DFT results

We ran HISS on Ba3Pd2Cu2 (space group C2/m) and found that its calculated bandgap energy is 0.00 eV. We ran DFT-HSE06 on the (100) surface of CoZnSn (space group Ama2) (10.3 Å film) and found that its calculated bandgap energy is 0.00 eV. We ran DFT-r2SCAN on a (110) film of MgAgBi (about 12 Å thick, with Au for the outermost Ag) and found that its calculated bandgap energy is 0.00 eV. When Au2AgCuIn (space group R3m) is calculated with optPBE-vdW, the calculated bandgap energy is 0.00 eV. When the (001) surface plane of Ba2SnTe3 (space group C2/c) (4.5 Å film) is calculated with DFT-HSE06, the calculated bandgap energy is 1.43 eV. When In2Ga2BAs5 (space group R3m) is calculated with DFT-HSE06, the calculated bandgap energy is 0.00 eV. When the (010) surface of Cs2PdS2 (space group Immm) (7.4 Å film) is calculated with HSE12s, the calculated bandgap energy is 2.11 eV. When SrCuBi (space group P63/mmc) is calculated with DFT (LDA), the calculated bandgap energy is 0.00 eV. We ran DFT-PBEsol on Co3Ru3Ge2Si (space group P-62m) and found that its calculated bandgap energy is 0.00 eV. When the (11-20) surface plane of TiCo2Al2 (space group R3m) (5.5 Å film) is calculated with DFT-PBEsol, the calculated bandgap energy is 0.00 eV. When a 2D sheet of TaPdTe2 (space group P21/c) (2 layers) is calculated with vdW-DF3-opt2, the calculated bandgap energy is 0.00 eV. We ran DFT (LDA) on MgRhZn (space group I4/mmm) and found that its calculated bandgap energy is 0.00 eV. We ran DFT-r2SCAN on Co2NiCu (space group R3m) and found that its calculated bandgap energy is 0.00 eV. When a (10-10) film of Zr6VGa2 (about 13 Å thick (on the ordered crystal's own axes)) is calculated with DFT-HSE06, the calculated bandgap energy is 0.00 eV. When the (001) surface plane of Hf4TiN4 (space group I4/m) (4.5 Å film) is calculated with TM, the calculated bandgap energy is 0.00 eV. When the (010) surface of Sc3NiZn2 (space group Cmmm) (13.7 Å film) is calculated with DFT-HSE06, the calculated bandgap energy is 0.00 eV. When the (001) surface of TiSe2 (space group Fd-3m) (7.5 Å film) is calculated with vdW-DF3-opt2, the calculated bandgap energy is 0.00 eV. In the lab, bulk TiSe2 (1T, normal state (1x1x1), P-3m1) shows a band gap of 0.07 eV (300 K, earlier equilibrium experiments). When the (111) surface plane of L12 ZrPt3 (space group Pm-3m) (9.2 Å film) is calculated with TASK, the calculated bandgap energy is 0.00 eV. When the (010) surface plane of NiV2O6 (space group Amm2) (10.7 Å film) is calculated with PBEsol+DMFT, the calculated bandgap energy is 2.02 eV. We ran DFT-HSE06 on Pt2Cu (space group R-3m) and found that its calculated bandgap energy is 0.00 eV. We ran DFT-HSE06 on SnGeSe4 (space group P1) and found that its calculated bandgap energy is 2.27 eV. When the (10-10) surface plane of Au5Ag (space group P-62m) (8.6 Å film) is calculated with DFT-r2SCAN, the calculated bandgap energy is 0.00 eV. When the (11-20) surface of Au2Cu3InSn6 (space group R-3) (3.7 Å film) is calculated with HSE12s, the calculated bandgap energy is 0.00 eV. When U3O8 (space group Cmmm) is calculated with DFT-HSE06 (remark: doubtful), the calculated bandgap energy is 1.53 eV. In experiments on U3O8 (Amm2), the band gap is 1.89 eV (film, UV-vis spectroscopy). When low-cristobalite AlPO4 is calculated with DFT-PBEsol, the calculated bandgap energy is 5.54 eV. Measurements on AlPO4 (phase not stated) find an optical gap of 8.1 eV. When the (100) surface plane of Y3AsS2 (space group Immm) (7.9 Å film) is calculated with HSEsol, the calculated bandgap energy is 0.00 eV. When the (100) surface of Mg5In (space group Amm2) (9.7 Å film) is calculated with HSE03, the calculated bandgap energy is 0.00 eV. When the (001) surface plane of TaCo2B4 (space group Immm) (18.5 Å film) is calculated with DFT-r2SCAN, the calculated bandgap energy is 0.00 eV. We ran DFT-PBEsol on Mg5Ni (space group P4/mmm) and found that its calculated bandgap energy is 0.00 eV. When the (001) surface plane of cristobalite-type GeO2 (space group P41212) (10.8 Å film) is calculated with DFT-HSE06, the calculated bandgap energy is 3.94 eV. When bulk GeO2 (rutile, P42/mnm) is measured, the band gap is 4.68 eV (10 K, optical absorption). We ran HSE12 on a sheet of orthorhombic CuGeO3 (space group Pmma) (2 layers) (remark: not the ground state) and found that its calculated bandgap energy is 3.96 eV. In experiments on bulk CuGeO3 (orthorhombic chain germanate, Pmma), the band gap is 3.5 eV (optical absorption). We ran DFT-HSE06 on the (010) surface plane of Ga2PAs (space group P21/m) (13.7 Å film) and found that its calculated bandgap energy is 1.12 eV. Measurements on bulk Ga2PAs (alloy, F-43m) find a band gap of 2.0 eV (300 K).